crystal	symmetry	case	method	remark	result	measured
cubic perovskite SrFeO3	-	-	r²SCAN	-	average DOS within approximately ±0.2 eV of the Fermi level 0.177 states/eV per atom; spin polarization P close to the Fermi level -0.63 %; maximum spin magnetic moment on a single atom 3.241 Bohr magnetons	ordered moment = 2.96 μB (cubic perovskite, single crystal, for Fe, 2 K, single-crystal neutron diffraction)
Pd	-	-	GGA-PBEsol	-	average DOS within approximately ±0.2 eV of the Fermi level 2.137 states/eV per atom; mean Fermi speed 2.966 10⁵ m/s; G_Hill 51.68 GPa; polycrystalline Young's modulus (Hill) 143.1 GPa; C11 245.7 GPa; C12 186.5 GPa	shear modulus = 48 GPa (polycrystal, 298 K), Young's modulus = 117 GPa (cold worked), C11 = 227.1 GPa (fcc, 298 K), C12 = 177.1 GPa (single crystal, 293 K, ultrasonic)
La2Al3In	Pmm2	-	r²SCAN	-	average DOS within approximately ±0.2 eV of the Fermi level 0.505 states/eV per atom	-
Si2GeSn	P3m1	+1.5% uniaxial strain along [11-20]	DFT-LDA	doubtful: the k-mesh, or the interpolation on it, may be too coarse	average DOS within approximately ±0.2 eV of the Fermi level 0.074 states/eV per atom	-
TaMoSe4	P-6m2	-	GGA-PBE	-	average DOS within approximately ±0.2 eV of the Fermi level 0.436 states/eV per atom	-
Sc2Pd3Al3	P-4m2	biaxially strained by +2.25% in the (001) plane	r²SCAN	-	average DOS within approximately ±0.2 eV of the Fermi level 0.742 states/eV per atom; energy difference ΔE with respect to the unstrained lattice 7.254 meV/atom; average of the two in-plane principal stresses (tension taken as positive) 2.671 GPa	-
fcc Ru	-	-	WC+SOC	-	average DOS within approximately ±0.2 eV of the Fermi level 1.046 states/eV per atom; mean Fermi speed 6.884 10⁵ m/s	-
ScCu2PS2	I4/mmm	on the lattice of YCu2PS2	GGA-PBE	-	average DOS within approximately ±0.2 eV of the Fermi level 0.837 states/eV per atom	-
TiCoNiSi6	P3m1	+2% uniaxial strain along [11-20], other dimensions held	GGA-PBE	-	average DOS within approximately ±0.2 eV of the Fermi level 0.275 states/eV per atom; energy difference ΔE with respect to the unstrained lattice 3.741 meV/atom; σ_uniaxial (tensile > 0) 4.385 GPa	-
HfTa4C5	C2/m	ε_[010] = -1.6%, uniaxial	GGA-PBE	-	average DOS within approximately ±0.2 eV of the Fermi level 0.269 states/eV per atom	-
TaNb3C2N2	Pmm2	under biaxial strain of +1.5% in the (001) plane, other dimensions fixed	LAK	-	average DOS within approximately ±0.2 eV of the Fermi level 0.558 states/eV per atom	-
B2 RuAl	Pm-3m	biaxially strained by +1% in the (111) plane	r²SCAN	-	average DOS within approximately ±0.2 eV of the Fermi level 0.779 states/eV per atom; mean Fermi speed 5.661 10⁵ m/s; energy difference ΔE with respect to the unstrained lattice 3.591 meV/atom; average of the two in-plane principal stresses (tension taken as positive) 4.352 GPa	-
AuInSn3	Cc	-	GGA-PBE	-	average DOS within approximately ±0.2 eV of the Fermi level 0.433 states/eV per atom	-
body-centered cubic Ag	-	-	GGA-PBE	-	average DOS within approximately ±0.2 eV of the Fermi level 0.283 states/eV per atom; mean Fermi speed 13.78 10⁵ m/s	-
Pt3NiGe2Si2	Pm	ε_[010] = +2.4%, uniaxial	GGA-PBE	-	average DOS within approximately ±0.2 eV of the Fermi level 0.292 states/eV per atom; σ_uniaxial (tensile > 0) 3.094 GPa	-
NbMoS4	P-6m2	[1-100] axis strained by +1%, remaining dimensions unchanged	GFN1-xTB (tight binding)	-	average DOS within approximately ±0.2 eV of the Fermi level 0.751 states/eV per atom; energy difference ΔE with respect to the unstrained lattice 0.768 meV/atom; σ_uniaxial (tensile > 0) 1.261 GPa	-
Ni2In-type Cu2In	-	at 6 gigapascals	GGA-PBE	-	average DOS within approximately ±0.2 eV of the Fermi level 0.180 states/eV per atom	-
ZrMoSe3Te	P3m1	-	r²SCAN	-	average DOS within approximately ±0.2 eV of the Fermi level 0.330 states/eV per atom	-
Heusler Rh2CuSn	Fm-3m	+3.6% biaxial strain in the (001) plane	WC	-	average DOS within approximately ±0.2 eV of the Fermi level 0.394 states/eV per atom; mean Fermi speed 5.241 10⁵ m/s	-
Fe2AlB2 MAB phase	-	-	GGA-PBE	-	average DOS within approximately ±0.2 eV of the Fermi level 0.342 states/eV per atom; spin polarization P close to the Fermi level -5.10 %; maximum spin magnetic moment on a single atom 1.620 Bohr magnetons	ordered moment = 1.4 μB (orthorhombic AlFe2B2 type, for Fe, neutron powder diffraction)
Ni2AlAs	Pmn21	biaxially strained by +0.8% in the (001) plane	DFT-LDA	-	average DOS within approximately ±0.2 eV of the Fermi level 0.284 states/eV per atom; energy difference ΔE with respect to the unstrained lattice 1.216 meV/atom; average of the two in-plane principal stresses (tension taken as positive) 1.842 GPa	-
RuPt	R-3m	biaxially strained by -0.5% in the (0001) plane	GGA-PBEsol	-	average DOS within approximately ±0.2 eV of the Fermi level 1.393 states/eV per atom; mean Fermi speed 4.371 10⁵ m/s; energy difference ΔE with respect to the unstrained lattice 1.626 meV/atom; average of the two in-plane principal stresses (tension taken as positive) -3.295 GPa	-
Hf3TiN2	Amm2	-	GGA-PBEsol	-	average DOS within approximately ±0.2 eV of the Fermi level 0.438 states/eV per atom	-
NbWS2Se2	-	sheet, +3% biaxial strain in its plane	GGA-PBE	-	average DOS within approximately ±0.2 eV of the Fermi level 0.466 states/eV per atom; energy difference ΔE with respect to the unstrained lattice 22.58 meV/atom; mean normal membrane stress (tension positive) 3.770 N/m	-